Calculated properties

LDA run on Zn2InAlO5 (No. 194), +2% biaxial strain in the (0001) plane, other dimensions held finished: calculated band gap = 1.59 eV
MACE-MPA-0 (machine-learned potential) run on Ba2SrWO6 (No. 148) finished: volume = 16.6 Å³/atom
PBEsol run on ordered Ga0.5Al0.5As (No. 26) finished: calculated band gap = 0.98 eV
LDA run on CoPtNi2 (No. 10) finished: net moment = 0.87 μB/atom
LAK run on RuCu2 (No. 225) (remark: doubtful) finished: mean Fermi velocity = 3.347 10⁵ m/s
PBE run on Y2GeSiO7 (No. 6), +2% biaxial strain in the (001) plane finished: calculated smallest direct gap = 4.153 eV
rVV10 run on Ge2SbScTe5 (No. 156) finished: volume = 30.1 Å³/atom
PBE run on ScYO3 (P3m1), at 10 GPa finished: volume = 11.8 Å³/atom
PBEsol run on In2GaAlN4 (P3m1), +1% biaxial strain in the (0001) plane, other dimensions held finished: mean electron mass = 0.09 m_e
SevenNet-l3i5 (machine-learned potential) run on Li3Co2VO6 (C2/m) finished: lowest optical phonon at the zone centre (negative if imaginary) = 129.6 cm⁻¹
HSE06@PBE run on NaLaHf2O6 (No. 121) finished: calculated band gap = 6.15 eV
PBE run on InGaNSb (No. 160) finished: energy of formation = 0.14 eV/atom
RPBE run on SnReO5 (No. 107), at 1.5 GPa finished: density of states at the Fermi level = 0.368 states/eV per atom
PBEsol run on cubic SrTiO3 (Pm-3m), -2.4% biaxial strain in the (110) plane finished: mean electronic relative permittivity = 6.347; vs measured: unstrained SrTiO3 (cubic perovskite, Pm-3m): electronic permittivity = 5.1 (single crystal, ellipsometry)
r²SCAN+rVV10 run on LaC6 (Pm-3m) finished: density of states within about 0.2 eV of the Fermi level = 0.350 states/eV per atom
rev-vdW-DF2 run on SnGeO2 (Pmn21) finished: hole mass (harmonic mean over directions) = 0.647 m_e
r²SCAN run on BaMnSb2 (No. 119), at 8 GPa finished: lattice constant a = 4.301 Å, lattice constant c = 23.12 Å, density = 6.767 g/cm³, mean distance to the nearest neighbour = 2.953 Å
GFN1-xTB (tight binding) run on Ag3ClBr2 (No. 164) finished: volume = 24.0 Å³/atom
PET-OMAD-S+D3(BJ) (machine-learned potential) run on beta-Sn3N4 (No. 176), -1% biaxial strain in the (0001) plane finished: volume = 16.1 Å³/atom
PBE run on BaFeCoAs2 (I-4m2), -2% biaxial strain in the (001) plane finished: calculated band gap = 0.00 eV
r²SCAN run on Re2CoB2 (No. 127) finished: density = 15.21 g/cm³, mean distance to the nearest neighbour = 2.075 Å, lattice constant a = 5.401 Å, lattice constant c = 3.391 Å, mean distance from the Co site to its 4 nearest neighbours = 2.155 Å
PET-OMat-S (machine-learned potential) run on InGaAlSb3 (No. 156) finished: shear modulus (Hill average) = 22.53 GPa, Young's modulus (Hill average) = 57.40 GPa, elastic constant C11 = 75.15 GPa, elastic constant C12 = 27.26 GPa, elastic constant C13 = 22.80 GPa, elastic constant C33 = 84.81 GPa
RPBE run on LaVO2S (No. 123) (remark: not the ground state; doubtful: it includes the strain energy of another functional's geometry) finished: energy of formation = -2.05 eV/atom
PET-OMAD-S (machine-learned potential) run on ordered Ge0.1Si0.9 (No. 160), -0.75% biaxial strain in the (0001) plane finished: energy relative to the unstrained cell = 1.355 meV/atom, mean in-plane stress, positive in tension = -1.445 GPa